| compound | symmetry | case | experiment | functional | remark | result |
|---|---|---|---|---|---|---|
| wurtzite AlN | - | -4.5% [11-20] uniaxial strain | - | DFT (r2SCAN) | doubtful: it includes the strain energy of another functional's geometry | strain energy E<sub>s</sub> 17.25 meV per atom |
| Ge<sub>3</sub>STe<sub>2</sub> | P-3m1, #164 | - | - | WC | - | V/N 24.1 A^3/atom |
| FePd | R-3m, #166 | - | FePd (CuAu (L1_0) type, ordered, P4/mmm): ordered moment 2.9 μB (for Fe, extrapolated to 0 K, neutron diffraction and magnetization) | DFT-PBE | - | electronic DOS in a window of about ±0.2 eV centered on the Fermi energy 0.838 states/eV per atom; Fermi velocity averaged over the Fermi surface 3.910 10⁵ m/s; spin polarization P close to the Fermi level -67.64 %; maximum local spin moment 2.935 Bohr magnetons |
| BiSbTe<sub>3</sub> | - | ultrathin sheet, +0.5% equibiaxial in-plane strain | - | PET-MAD-S 1.6 (machine-learned potential) | without LO-TO splitting | top zone-centre optical mode 174 cm-1 |
| Ta<sub>2</sub>NbWMo<sub>2</sub> | Cmm2, #35 | -1% (100) biaxial strain | - | SevenNet-l3i5 (machine-learned potential) | - | strain energy E<sub>s</sub> 2.454 meV per atom; average in-plane normal stress (+ tensile, − compressive) -2.296 GPa |
| CsGeI2Br | Pmmm | -1% uniaxial strain along [100] | - | DFT-PBEsol | - | V/N 37.2 A^3/atom |
| MgSnGe<sub>2</sub>O<sub>4</sub> | I4mm, #107 | - | - | DFT (LDA) | - | V/N 14.8 A^3/atom |
| ordered YRe<sub>2</sub>Si<sub>0.5</sub>Ge<sub>0.5</sub>C | Amm2, #38 | at a pressure of 6 GPa | - | DFT-PBEsol | - | V/N 15.1 A^3/atom |
| ordered Mg<sub>0.5</sub>Zn<sub>0.5</sub>O | P-4m2, #115 | - | - | DFT (r2SCAN) | - | lowest optical phonon frequency at Γ (imaginary shown as negative) 187.9 cm-1; average high-frequency dielectric constant 3.443 |
| PtCu<sub>2</sub>Al<sub>6</sub> | I4/mmm, #139 | at a pressure of 3 GPa | - | MS2 | - | electronic DOS in a window of about ±0.2 eV centered on the Fermi energy 0.291 states/eV per atom |
| Ta<sub>3</sub>VO<sub>10</sub> | Pm, #6 | - | - | PBE0 | - | theoretical minimum direct energy gap 3.724 eV |
| GeSi3O8 | C2/m | +1% uniaxial strain along [001] | - | rigid-ion Morse (force field) | - | V/N 8.7 A^3/atom |
| TcN | F-43m | - | - | PET-MAD-S 1.6 (machine-learned potential) | - | V/N 11.9 A^3/atom |
| Fe | I4/mmm, #139 | -1% (001) biaxial strain | unstrained Fe (α (bcc), Im-3m): density 7.86 g/cm³ | DFT-PBE | - | lattice parameter along the a axis 2.406 Å; c-axis length 3.731 Å; ρ 8.586 g/cm³; average nearest-neighbor distance ⟨d<sub>NN</sub>⟩ 2.406 Å; shortest Fe–neighbor distance in the first coordination shell 2.406 Å; distance from iron to the furthest atom in its first coordination sphere 2.525 Å |
| Ba<sub>2</sub>RuTaO<sub>6</sub> | P4/mmm, #123 | +3% equibiaxial strain in (001), other strain components zero | - | SCAN | - | magnetic moment per atom 0.00 μ_B/atom |
| ordered SrHf<sub>0.5</sub>Ti<sub>0.5</sub>O<sub>3</sub> | Amm2, #38 | +0.75% (001) biaxial strain | - | DFT (r2SCAN) | doubtful | hole effective mass m<sub>h</sub>* harmonically averaged over directions 1.351 m0 |
| CoF<sub>2</sub> | - | ultrathin sheet | - | DFT (LDA) | - | magnetic moment per atom 1.00 μ_B/atom |
| ScHO<sub>2</sub> | Cmc2<sub>1</sub>, #36 | - | - | DFT (r2SCAN) | doubtful: it includes the strain energy of another functional's geometry | ΔE (vs. R-3m phase) -59.36 meV per atom |
| Si<sub>2</sub>As<sub>2</sub>O | Cmc2<sub>1</sub>, #36 | - | - | HSE06@PBE | - | theoretical minimum direct energy gap 1.869 eV |
| InAl3N4 | P3m1 | - | - | hybrid DFT (HSE06) | - | theoretical band gap 2.47 eV |
| altaite (PbTe) | - | - | volume 33.73 Å³/atom (diffraction) | DFT-PBEsol | - | V/N 33.3 A^3/atom |
| CrPb2O5 | C2/m | +1.6% uniaxial strain along [100] | unstrained CrPb2O5 (phoenicochroite, C2/m): refractive index 2.38 (at 589 nm, least principal value) | DFT-PBEsol | - | lowest optical phonon frequency at Γ (imaginary shown as negative) 34.56 cm-1; average high-frequency dielectric constant 5.402; mean long-wavelength refractive index 2.324 |
| K<sub>2</sub>PdCl<sub>4</sub> | P4/mmm, #123 | - | formation enthalpy -1095 kJ/mol (298.15 K) | PET-OMat-S+D3(BJ) (machine-learned potential) | - | E<sub>f</sub> -1.62 eV atom⁻¹ |
| hexagonal WO<sub>3</sub> | P6/mmm, #191 | +1.6% [0001] uniaxial strain | unstrained WO3 (P6/mmm): volume 14.99 Å³/atom (diffraction) | DFT-PBEsol | - | V/N 15.3 A^3/atom |